Calculated properties

hexagonal diplatinum silicide (+1.2% axial strain in the [0001] direction) was studied in DFT-r2SCAN, where its atomic volume equals 14.6 Å³ per atom. In experiments on unstrained Pt2Si (I4/mmm), the volume is 15.49 Å³/atom (diffraction). PbCdSe2 [P3m1] was studied in DFT-r2SCAN, where its electron band mass equals 0.37 m₀. TaMoN2 [P-3m1] was studied in PET-OMAD-S (machine-learned potential), where its C44 equals 261.0 GPa. Within PW91, rock-salt zirconium mononitride is found to have a density of states within about 0.2 eV of the Fermi energy of 0.337 states/eV per atom and a mean magnitude of the group velocity on the Fermi surface of 10.10 10⁵ m/s. ordered Hg0.5Zn0.5Te [P-4m2] was studied in GW (G0W0 from PBE), where its computed bandgap energy equals 0.68 eV. Within DFT-PBE, LaRh3Ga2 [P6/mmm] (+2% (0001) biaxial strain, out-of-plane dimension fixed) is found to have a computed bandgap energy of 0.00 eV. Within MACE-MPA-0 (machine-learned potential), Pb3Ti2SnO9 [Cm] ([001], [010] shear strain component = +4.5%) is found to have a strain energy of 7.139 meV/atom and a stress in shear of 1.623 GPa. A sheet of LuNbSe6 was studied in DFT-r2SCAN, where its computed bandgap energy equals 0.00 eV. Within DFT-r2SCAN, ordered Sn0.25Si0.75 [P3m1] (-1.6% equibiaxial strain in (0001)) is found to have an atomic volume of 22.9 Å³ per atom. Within DFT-PBE, SnTeO4 [Cmmm] is found to have a computed minimum direct band gap of 1.799 eV. rock-salt TiN [Fm-3m] (-4.5% biaxial strain in the (001) plane) was studied in GFN1-xTB (tight binding), where its atomic volume equals 8.8 Å³ per atom. Experiment gives unstrained TiN (Fm-3m) a volume of 9.49 Å³/atom (diffraction). Within DFT-PBE, Hf2TiVO8 [Cm] (remark: doubtful) is found to have a hole conductivity effective mass (directional harmonic mean) of 5.297 m₀. Within PET-OMAD-S (machine-learned potential), Ag11CuSn4 [Fmm2] (-1.5% equibiaxial strain in (010)) is found to have an atomic volume of 17.6 Å³ per atom. Within LAK, LaYAl2O6 [R32] (+1.2% uniaxial strain along [0001]) is found to have a computed bandgap energy of 5.36 eV. WRuAl3 [I4mm] was studied in DFT-PBE, where its density of states within about 0.2 eV of the Fermi energy equals 0.758 states/eV per atom. Within PET-OMat-S (machine-learned potential), Hf2ZrTaN4 [Cmmm] is found to have an atomic volume of 11.5 Å³ per atom. Within HSE06@PBE, RbAlO2 [Fd-3m] (on the lattice of CsAlO2) is found to have a computed bandgap energy of 4.96 eV. Within PBE+D3, cubic perovskite RbZnF3 [Pm-3m] (+2% biaxial strain in the (110) plane) (remark: doubtful) is found to have a hole conductivity effective mass (directional harmonic mean) of 1.210 m₀. Pb2TiSnO6 [P4/mmm] was studied in DFT-PBEsol (remark: doubtful), where its electron band mass equals 0.70 m₀. Within DFT-PBEsol, ordered AlSb0.75P0.25 [P-43m] is found to have a bulk modulus B0 of 60 GPa. Ag2TaNbO6 [R3] was studied in DFT-PBEsol, where its atomic volume equals 12.0 Å³ per atom. LaFe4P12 [Im-3] was studied in MS2 (remark: doubtful), where its density of states within about 0.4 eV of the Fermi energy equals 0.272 states/eV per atom. Within EAM (force field), Fe2PtPd [Cmcm] is found to have an atomic volume of 13.0 Å³ per atom. PtCuAl [F-43m] was studied in r²SCAN+rVV10, where its density of states within about 0.2 eV of the Fermi energy equals 0.386 states/eV per atom and its mean magnitude of the group velocity on the Fermi surface equals 9.373 10⁵ m/s. bismuth oxysulphide [I4/mmm] (lattice fixed to that of Bi2O2Se) was studied in DFT-HSE06, where its computed bandgap energy equals 1.30 eV. Within PET-OMat-S (machine-learned potential), ZrHfInC [P-6m2] is found to have an arithmetic mean of the Voigt and Reuss shear moduli of 78.64 GPa, a VRH Young's modulus of 192.6 GPa, a C11 of 239.6 GPa, a C12 of 64.92 GPa, a C13 of 53.59 GPa and a C33 of 226.6 GPa. Within r²SCAN+rVV10, AuSn8Sb [C222] (+1.5% equibiaxial strain in (100)) is found to have a computed bandgap energy of 0.00 eV. Na3As-type trisodium antimonide (-0.8% equibiaxial strain in (0001)) was studied in DFT-PBE, where its atomic volume equals 29.4 Å³ per atom. Experimentally, unstrained Na3Sb (P63/mmc) has a volume of 29.48 Å³/atom (diffraction). A sheet of Sn2Ge2Se5S3 (strained -1.2% along both in-plane axes) was studied in DFT-PBE (remark: doubtful), where its E_vac − E_CBM equals 5.34 eV. A sheet of CoCrS2Br2 was studied in HSEsol, where its magnetization M equals 0.50 μB/atom. Within r²SCAN+D3(BJ), PbSnP2 [R3m] (+4.5% biaxial strain in the (0001) plane, other dimensions held) is found to have a strain energy of 35.48 meV/atom and an avg. in-plane stress (+ = tension) of 3.824 GPa. Within DFT (LDA), GeSi9 [I-4] (remark: doubtful) is found to have an electron band mass of 0.25 m₀.